Calculations on triclinic AlAs₂Ga [P1] with LDA yield an a-axis length of 3.964 Å, a lattice parameter b of 6.520 Å and a c-axis lattice parameter of 10.47 Å. Calculations on the (100) surface plane of tetragonal Al₂AsP [P4̄m2] (thickness t = 9.9 Å) with LDA yield a CBM depth below vacuum of 4.72 eV. In the lab, InSe (gamma, layered, R3m) shows an optical gap of 1.9 eV (few layers, 2 layers, photoluminescence). Calculations on a sheet of γ-InSe [R3m] (2 layers) with LDA yield a calculated electronic band gap of 0.85 eV. With PBEsol, we obtain for a neutral titanium-on-niobium antisite defect in rhombohedral C₂NbTi [R3̄m] (simulation box of 28 atoms) a density of states N(E) averaged over approximately EF ± 0.4 eV of 0.304 states/eV per atom. Calculations on a niobium atom occupying a titanium lattice site in a sheet of S₈SnTi₃ (1/9 substitution) with PBE (remark: doubtful) yield a net spin magnetisation per cell of 0.500 μ_B and a maximum site-projected spin moment of 0.098 μ_B. With PBEsol, we obtain for orthorhombic HfN₃Zr₂ [Immm] a mean atomic volume of 11.6 Å3/atom. Calculations on Li2MgAg3 [P-3m1] with PBE yield a mean atomic volume of 17.0 Å3/atom. With rev-vdW-DF2, we obtain for hexagonal NbS₂Te₂W [P6̄m2] a bulk modulus of 41 GPa. Calculations on the (110) surface plane of tetragonal iridium(IV) oxide [P4₂/mnm] (thickness t = 12.8 Å) with PBE yield a surface formation energy of 1.45 J/m². Calculations on a (001)-oriented film of AgLi (roughly 9 Å in thickness, outermost Ag sites occupied by Pd) with PBE (remark: doubtful) yield a density of states N(E) averaged over approximately EF ± 0.2 eV of 0.275 states/eV per atom. Measurements on bulk HgTe (zincblende, F-43m) find a band gap of 0.0 eV (298 K, zero-gap, direct). Calculations on the (110) surface plane of zinc blende mercury(II) telluride (thickness t = 7.1 Å) with LDA yield a calculated Eg^dir of 0.607 eV. With BLYP, we obtain for a carbon atom occupying a nitrogen lattice site (next to 3 Al and 3 Y) in rhombohedral AlN₄ScY₂ [R3̄m] (1/16 substitution) a net spin magnetisation per cell of 0.932 μ_B and a maximum site-projected spin moment of 0.510 μ_B. Calculations on the (100) surface plane of tetragonal As₂LaRu₂ [I4/mmm] (thickness t = 4.2 Å) with r2SCAN yield a density of states N(E) averaged over approximately EF ± 0.2 eV of 0.801 states/eV per atom. In experiments on SiO2 (phase not stated), the mean surface energy is 0.287 J/m² (surface free energy in vacuo). With BKS (force field), we obtain for the (110) surface of orthorhombic tridymite (SiO2) [C2221] (13.1 Å film) a surface formation energy of 2.07 J/m². With PET-OMAD-S (machine-learned potential), we obtain for cubic InN₄Nb₃ [Pm3̄m] a VRH shear modulus G of 83.27 GPa, an aggregate Young's modulus Y (VRH) of 223.6 GPa and a maximum zone-centre vibrational frequency of the computational cell of 514.1 cm-1. With LDA, we obtain for the (100) surface plane of orthorhombic In₂SSe [Pmn2₁] (thickness t = 8.2 Å) (remark: doubtful: it includes the strain energy of another functional's geometry) a surface formation energy of 0.58 J/m².